First-principles data

1. Mn4CuAl5 in P4/mmm, #123, neutral vacancy on the Mn sublattice (V_Mn) (site 2 of 2), 40-atom supercell: r2SCAN meta-GGA D(E) averaged from about 0.4 eV below to about 0.4 eV above EF 0.435 states/eV per atom, spin polarization near the Fermi level -21.30 %, total spin magnetic moment of the cell 41.03 Bohr magnetons, maximum spin magnetic moment on a single atom 3.192 Bohr magnetons
2. LaAl3O6 in C2/c, #15, substitutional Hf impurity at the La site (Hf_La), 1/4 substitution: r2SCAN meta-GGA total spin magnetic moment of the cell 1 Bohr magnetons
3. Hg2ZnSTe2(11-20) in P3m1, #156, d_slab = 6.5 Å: PET-MAD-S 1.6 (machine-learned potential) specific surface energy 0.24 J/m2
4. IrSF, substitutional Ni impurity at the Ir site (Ni_Ir) in a sheet, 1/12 substitution: DFT (PBEsol) total spin magnetic moment of the cell 1 Bohr magnetons, maximum spin magnetic moment on a single atom 0.650 Bohr magnetons
5. Hf2Ge(101) in I4/mcm, #140, d_slab = 6.1 Å: r2SCAN meta-GGA average nearest-neighbor distance ⟨dNN⟩ 2.738 Å, slab thickness d between the centres of the outermost atoms 4.545 Å, shortest interatomic distance d_min 2.690 Å
6. KCuTe in P63/mmc, #194, substitutional Cd impurity at the Cu site (Cd_Cu), 1/8 substitution: r2SCAN+rVV10 (remark: doubtful: the moment doesn't fit the electron count, so bands are partly filled on this k-mesh) total spin magnetic moment of the cell 0.667 Bohr magnetons, maximum spin magnetic moment on a single atom 0.097 Bohr magnetons
7. Ni5InTe in P4/mmm, neutral Ni vacancy (12-fold site), 28-atom cell: r2SCAN meta-GGA mean radial displacement of the defect's first coordination shell (positive outward) -0.002 Å, maximum host-atom displacement 0.092 Å
8. ordered Hf0.5Ti0.5Mn2 in F-43m, #216, substitutional vanadium impurity at the Ti site, 1/4 substitution: N12 ΔE_sub 0.71 eV
9. YTlSSe(11-20) in P63mc, #186, d_slab = 8.0 Å: HSE06 hybrid DFT calculated Eg 2.74 eV
10. Sc4BiSb2 in I-42d, #122, neutral H interstitial (H_i), 28-atom supercell: DFT (PBEsol) D(E) averaged from about 0.4 eV below to about 0.4 eV above EF 0.874 states/eV per atom
11. YAlGeO5 in Pbam, #55, substitutional Zn impurity at the Al site (Zn_Al), 1/4 substitution: HSE06 hybrid DFT calculated widest band gap in the vicinity of the Fermi level 3.670 eV, calculated E_LUMO − E_HOMO 1.068 eV, total spin magnetic moment of the cell 1 Bohr magnetons, maximum spin magnetic moment on a single atom 0.329 Bohr magnetons
12. magnesium metatitanate in P-1, #2: r2SCAN meta-GGA average volume per atom 14.2 Å³ per atom [expt.: MgTiO3 (R-3): volume = 10.26 Å³/atom (diffraction)]
13. ordered Ga0.875Al0.125P0.5As0.5 in R3m, #160, neutral vacancy on the As sublattice (V_As) (site 3 of 4), 48-atom supercell: HSE06 hybrid DFT (remark: doubtful) calculated widest band gap in the vicinity of the Fermi level 0.591 eV, total spin magnetic moment of the cell 1 Bohr magnetons
14. Sr3HfFe2O9 in P-3m1, #164: r2SCAN+rVV10 maximum spin magnetic moment on a single atom 3.353 Bohr magnetons
15. Cs4FeO3 in P-1: HSE06 hybrid DFT calculated widest band gap in the vicinity of the Fermi level 2.007 eV, calculated E_LUMO − E_HOMO 2.007 eV, maximum spin magnetic moment on a single atom 3.556 Bohr magnetons
16. RbGaSbH(11-20) in P3m1, #156, d_slab = 8.7 Å: DFT-LDA calculated Eg 1.41 eV